Computed values

According to r²SCAN, hexagonal epsilon-NbN has a rigidity modulus of 61 GPa and a Young's modulus of 170 GPa. As measured, NbN (hexagonal epsilon, P63/mmc) has a shear modulus of 201 GPa (ceramic, 300 K, ultrasonic measurements). As measured, NbN (hexagonal) has a Young's modulus of 480 GPa.

At the a fit to the RPA's screening (on r2SCAN's bands) level, tetragonal MgBeSi2P4 in I-4 shows an inverse screening length of 1.24 Å⁻¹.

According to G0W0 with the Wannier-Mott model (from r2SCAN), monoclinic In3AlN4 in Cm (remark: with the binding by the Wannier-Mott model) has a computed E_g^opt (G0W0+BSE) of 1.50 eV and an energy of the lowest-lying direct excitonic state at the G₀W₀+BSE level of 1.50 eV.

At the r²SCAN level, Ti4ON3 in Pm-3m shows a cell volume per atom of 9.5 A^3/atom.